Calculated properties

| formula | space group | system | method | remark | result | experiment |
|---|---|---|---|---|---|---|
| Sc₂AgGa | #225 | neutral vacancy on the scandium sublattice, relative to the pure elements, supercell of 32 atoms | r2SCAN | - | E_form 2.19 eV | - |
| ordered Hf₀.₅Ti₀.₅CuGe₂ | #99 | - | HSE06 | - | DOS near E_F (about ±0.4 eV) 0.340 states/eV per atom | - |
| Pd₂CuAl₃ | #123 | - | r2SCAN | - | volume 13.8 A^3/atom | - |
| Ta4Mo3 | C2/m | (100) surface, 15.2 Å film | WC | doubtful: it includes the strain energy of another functional's geometry | specific surface energy 3.28 J m⁻² | - |
| MoGaO₄ | #88 | - | MACE-MPA-0 (machine-learned potential) | - | Θ_D (elastic) 501.1 K | - |
| ZnIn2S4 | R3m | - | HSE12 | - | calculated smallest direct gap 1.398 eV | ZnIn2S4 (hexagonal, P63mc): band gap = 2.5 eV (powder, 300 K, UV-Vis diffuse reflectance) |
| Zr₆CoSn₂ | #189 | - | r2SCAN | - | unit cell dimension a 7.975 Å; cell parameter along the c axis 3.498 Å | a = 7.973, c = 3.45 Å (polycrystal, powder X-ray diffraction) |
| BaAg3Te3 | R-3 | neutral Ba vacancy, 28-atom cell, from the pure elements | PBEsol | - | E_form 4.53 eV | - |
| SnSi7C2Ge6 | Cm | N substituting for C (4-fold site), 1 in 6 | HSE06 | doubtful | ΔE_sub -0.39 eV | - |
| YNiZnSi2 | I-4m2 | neutral Ni vacancy, 25-atom cell | LDA | - | DOS near E_F (about ±0.4 eV) 0.265 states/eV per atom | - |
| Y₃Cu₂Al (110) | #123 | thickness t = 7.3 Å | r2SCAN | - | calculated band-gap energy 0.00 eV | - |
| NiCu₂Sn₄ (001) | #12 | thickness t = 5.1 Å | HSE06 | doubtful | DOS near E_F (about ±0.2 eV) 0.245 states/eV per atom | - |
| Ti₂CrCN₂ | #71 | neutral antisite chromium on the titanium sublattice, 30 atoms/cell | HSE06 | - | DOS near E_F (about ±0.4 eV) 0.158 states/eV per atom; degree of spin polarisation around E_F -46.78 %; M_tot per cell 14.05 Bohr magnetons; largest on-site spin moment 2.486 Bohr magnetons | - |
| ScPd₃Au₃ | #148 | - | PET-MAD-S 1.6 (machine-learned potential) | - | c44 30.07 GPa; Poisson's ratio (Voigt–Reuss–Hill average) 0.367; polycrystalline P-wave velocity 3.616 km/s; transverse elastic wave velocity in the polycrystal 1.656 km/s; Θ_D (elastic) 217.4 K | - |
| Ti₃TaW₄ | #35 | - | OFR2 | doubtful: it includes the strain energy of another functional's geometry | formation enthalpy 0.00 eV atom⁻¹ | - |
| gray arsenic | - | isolated sheet, 2 layers thick | rVV10 | - | ionization potential 4.78 eV | - |
| ordered Sn₀.₁₂₅Ge₀.₈₁₂₅Si₀.₀₆₂₅ | #156 | neutral antisite tin on the germanium sublattice (site 9 of 13), 48 atoms/cell | r2SCAN | - | mean radial displacement of the defect's first coordination shell (positive outward) 0.134 Å; maximum host-atom displacement Δr_max 0.136 Å | - |
| HfZr₅GaBi₂ | #38 | - | PET-OMAD-S (machine-learned potential) | - | incompressibility 101 GPa | - |
| AgGaS2 | Pmn21 | (100) surface, 3.9 Å film | PBEsol | - | specific surface energy 0.27 J m⁻² | - |
| Ca₃Pd₂ (100) | #127 | thickness t = 15.4 Å | HSE06 | doubtful | DOS near E_F (about ±0.2 eV) 0.390 states/eV per atom | - |
| silver aluminum telluride (010) | #31 | thickness t = 8.8 Å | r2SCAN | - | specific surface energy 0.19 J m⁻² | - |
| ordered Mg₀.₂₅Hg₀.₅Zn₀.₂₅Se | #121 | - | LDA | doubtful: the gap is so narrow that the bands may be inverted | directional harmonic mean hole mass ⟨1/m_h*⟩⁻¹ 0.075 m_0 | - |
| ordered Hf₀.₅Zr₀.₅S₀.₇₅Se₁.₂₅ | #1 | neutral vacancy on the sulfur sublattice (site 3 of 3), 24 atoms/cell | r2SCAN+D3(BJ) | - | mean radial displacement of the defect's first coordination shell (positive outward) 0.084 Å; maximum host-atom displacement Δr_max 0.130 Å | - |
| SnHgS₂ | #164 | - | rev-vdW-DF2 | - | c44 6.25 GPa; Poisson's ratio (Voigt–Reuss–Hill average) 0.265 | - |